## gold (Au), (111)-oriented surface, 9.3 Å film
DFT-PBE results
density of states within about 0.2 eV of the Fermi energy: 0.300 states/eV per atom

## monoclinic Mo₆C₅(110) slab in C2/m, 8.8 Å film
r2SCAN+SOC results
density of states within about 0.2 eV of the Fermi energy: 0.414 states/eV per atom

## CdIn₂, thin (001)-oriented layer, about 8 Å thick ({111} on the underlying cubic axes)
DFT-PBE results
remark: doubtful: the k-mesh, or the interpolation on it, may be too coarse
density of states within about 0.2 eV of the Fermi energy: 0.592 states/eV per atom

## ruthenium (Ru), thin (10-10)-oriented layer, about 9 Å thick, with Ni for the outermost Ru
DFT-PBE results
density of states within about 0.2 eV of the Fermi energy: 1.594 states/eV per atom
near-EF spin polarization: -1.03 %
largest atomic spin magnetic moment: 0.057 Bohr magnetons

## ZrTiGeSi3 in C2, (100) surface, 6.5 Å film
DFT-PBEsol results
density of states within about 0.2 eV of the Fermi energy: 0.591 states/eV per atom

## B2 IrAl(110) slab in Pm-3m, 10.6 Å film
DFT-PBEsol results
density of states within about 0.2 eV of the Fermi energy: 0.324 states/eV per atom

## MnP-type palladium monosilicide(010) slab in Pnma, 3.5 Å film
DFT-PBEsol results
density of states within about 0.2 eV of the Fermi energy: 0.496 states/eV per atom

## TiNbRu2 in P4/mmm
RPBE results
density of states within about 0.2 eV of the Fermi energy: 0.751 states/eV per atom

## orthorhombic YCu₂ in Imma
DFT (LDA) results
density of states within about 0.2 eV of the Fermi energy: 0.611 states/eV per atom

## TiW2 in C2/m, (110) surface, 7.8 Å film
r2SCAN+SOC results
density of states within about 0.2 eV of the Fermi energy: 1.026 states/eV per atom

## fcc cobalt
revPBE results
density of states within about 0.2 eV of the Fermi energy: 1.170 states/eV per atom
Fermi velocity averaged over the Fermi surface: 3.754 10⁵ m/s
near-EF spin polarization: -74.07 %
largest atomic spin magnetic moment: 1.765 Bohr magnetons
measured: Co (cubic close-packed (fcc), nanocrystalline, Fm-3m): ordered moment = 1.8 μB (film, 21.6 nm, for Co, 300 K, SQUID magnetometry)

## trigonal yttrium monobromide (YBr) in P-3m1, two-dimensional (2D) nanosheet, 1 layer
r2SCAN+D3(BJ) results
density of states within about 0.2 eV of the Fermi energy: 1.379 states/eV per atom

## tetragonal V₂CrFe in P4/mmm
DFT-PBEsol results
density of states within about 0.2 eV of the Fermi energy: 0.653 states/eV per atom
Fermi velocity averaged over the Fermi surface: 2.405 10⁵ m/s
Hill shear modulus: 96.68 GPa
modulus of elasticity (Hill average): 256.3 GPa
c11: 456.8 GPa
c12: 146.5 GPa

## niobium (Nb), (001)-oriented surface, 6.6 Å film
optB86b-vdW results
density of states within about 0.2 eV of the Fermi energy: 1.803 states/eV per atom

## monoclinic CrNbS₂Se₂ in P2/m, two-dimensional (2D) nanosheet, 1 layer
DFT-PBE results
density of states within about 0.2 eV of the Fermi energy: 0.343 states/eV per atom
near-EF spin polarization: 12.75 %
largest atomic spin magnetic moment: 2.836 Bohr magnetons

## orthorhombic MoCo₂B₄(001) slab in Immm, 18.6 Å film
DFT-PBE results
density of states within about 0.2 eV of the Fermi energy: 0.364 states/eV per atom

## rhombohedral ordered In₀.₅Al₀.₅Bi(11-20) slab in R-3m, 6.4 Å film
DFT-PBE results
density of states within about 0.2 eV of the Fermi energy: 0.764 states/eV per atom

## cubic Ni₂AgSn in Fm-3m
DFT-PBEsol results
density of states within about 0.2 eV of the Fermi energy: 0.545 states/eV per atom
Fermi velocity averaged over the Fermi surface: 6.369 10⁵ m/s

## tetragonal IrRu₂NiGe₂(001) slab in P-4m2, 18.7 Å film
DFT-PBEsol results
density of states within about 0.2 eV of the Fermi energy: 1.440 states/eV per atom

## B2 MgLa(110) slab, 14.0 Å film
DFT-PBE results
density of states within about 0.2 eV of the Fermi energy: 1.134 states/eV per atom

## trigonal TaWC in P3m1
DFT-PBE results
density of states within about 0.2 eV of the Fermi energy: 0.323 states/eV per atom
Fermi velocity averaged over the Fermi surface: 6.818 10⁵ m/s

## OsO2 in P42/mnm, (100) surface, 11.2 Å film
DFT-PBEsol results
density of states within about 0.2 eV of the Fermi energy: 0.512 states/eV per atom

## hexagonal ZrTi₂ in P-6m2
r2SCAN+rVV10 results
density of states within about 0.2 eV of the Fermi energy: 1.033 states/eV per atom
Fermi velocity averaged over the Fermi surface: 2.396 10⁵ m/s

## Pb3Si2C in I-4m2, (100) surface, 4.1 Å film
r2SCAN+rVV10 results
density of states within about 0.2 eV of the Fermi energy: 0.167 states/eV per atom

## beta-lithium aluminide in Fd-3m
DFT-PBEsol results
density of states within about 0.2 eV of the Fermi energy: 0.179 states/eV per atom
Fermi velocity averaged over the Fermi surface: 5.515 10⁵ m/s

## LiHg3, (0001) film, about 7 Å thick
DFT (LDA) results
remark: doubtful
density of states within about 0.2 eV of the Fermi energy: 0.447 states/eV per atom

## Ta2NbC3 in Immm
DFT-PBEsol results
density of states within about 0.2 eV of the Fermi energy: 0.302 states/eV per atom

## alpha-manganese telluride
DFT-PBE results
remark: not the ground state
density of states within about 0.2 eV of the Fermi energy: 0.661 states/eV per atom
Fermi velocity averaged over the Fermi surface: 4.313 10⁵ m/s
near-EF spin polarization: -6.55 %
largest atomic spin magnetic moment: 3.830 Bohr magnetons
measured: ordered moment = 4.62 μB (single crystal, for Mn, 2 K, single-crystal neutron diffraction)

## Au₅Ag, thin (110)-oriented layer, about 8 Å thick ({210} on the underlying cubic axes), with Ni for the outermost Au
DFT-r2SCAN results
remark: doubtful
density of states within about 0.2 eV of the Fermi energy: 0.509 states/eV per atom
near-EF spin polarization: -40.09 %

## HfCoNiSi2 in I-4m2, (100) surface, 7.4 Å film
DFT-PBE results
density of states within about 0.2 eV of the Fermi energy: 0.805 states/eV per atom

## PtNiGe2 in P21/m, (010) surface, 7.2 Å film
DFT-PBEsol results
density of states within about 0.2 eV of the Fermi energy: 0.501 states/eV per atom

## PtNiTe2 in R3m, (11-20) surface, 7.8 Å film
DFT (LDA) results
density of states within about 0.2 eV of the Fermi energy: 0.645 states/eV per atom